DFT results

Q: What does PBE0 give for Cs2TiF6 in P-3m1 (-0.75% biaxial strain in the (0001) plane)?
A: The computed Eg^dir is 7.945 eV.

Q: What does HSE give for a sheet of SnO (+0.5% biaxial strain in its plane)?
A: The computed Eg^dir is 3.790 eV.

Task: estimate the GW (G0W0@PBE) result for half-Heusler TiCoAs.
Answer: computed Eg^dir 2.377 eV

Q: What does GLLB-SC give for sulvanite-type Cu3TaSe4?
A: The computed Eg^dir is 3.106 eV.

Q: What does DFT-LDA give for BN in Fmm2 (-1% uniaxial strain along [010])?
A: The computed Eg^dir is 4.355 eV.
Experiment gives BN (hexagonal (h-BN), P63/mmc) a smallest direct gap of 6.4 eV (film, 300 K, photocurrent spectroscopy).

Task: estimate the GW (G0W0@PBEsol) result for Ge2Si in Imm2 (at 2 GPa).
Answer: computed Eg^dir 1.471 eV

Task: estimate the GW (G0W0@PBEsol) result for ordered Ge0.5Sn0.5C in P-6m2.
Answer: computed Eg^dir 1.884 eV

Task: estimate the GW (G0W0@PBE) result for ordered InSe0.5S0.5 in R3m.
Answer: computed Eg^dir 1.171 eV